HSE06 run on potassium hafnium fluoride (K₂HfF₆) (Fm3̄m, #225) finished: calculated least direct gap = 9.03 eV, density = 3.70 g/cm³, energy above competing phases = 82 meV/atom; vs experiment: K2HfF6 (C2/c): density = 4.76 g/cm³
HSE06 run on LiAsSe2 (Cc) finished: calculated least direct gap = 1.36 eV; vs experiment: band gap = 1.06 eV (powder)
HSE06 run on yellow-phase RbSnI₃ finished: calculated least direct gap = 2.68 eV
HSE06 run on lithium zinc phosphide (Li₄ZnP₂) (R3m, #160) finished: calculated least direct gap = 2.07 eV, density = 2.61 g/cm³, energy above competing phases = 21 meV/atom
HSE06 run on K2Ta2WO9 (P3m1) finished: calculated least direct gap = 3.58 eV, calculated band gap with spin-orbit coupling = 3.22 eV
r2SCAN run on SmHfN2Cl (P3m1) (remark: 4f levels left out) finished: calculated least direct gap = 2.57 eV
HSE06 run on lead platinum selenide (Pb₂Pt₃Se₆) (P3m1, #156) finished: calculated least direct gap = 0.88 eV, density = 8.62 g/cm³, energy above competing phases = 65 meV/atom
HSE06 run on SnNBr (Pmmn, #59) finished: calculated least direct gap = 2.40 eV
HSE06 run on magnesium indium selenide (MgIn₂Se₄) (Imma, #74) finished: calculated least direct gap = 0.98 eV
HSE06 run on sodium gold sulfide (NaAuS) (Cmcm, #63) finished: calculated least direct gap = 3.25 eV, density = 5.81 g/cm³, energy above competing phases = 24 meV/atom
r2SCAN run on calcium magnesium germanide (CaMgGe) (Pnma, #62) finished: calculated least direct gap = 0.28 eV
PBEsol run on sodium lead fluoride (NaPbF₃) (P6₃22, #182) finished: calculated least direct gap = 4.41 eV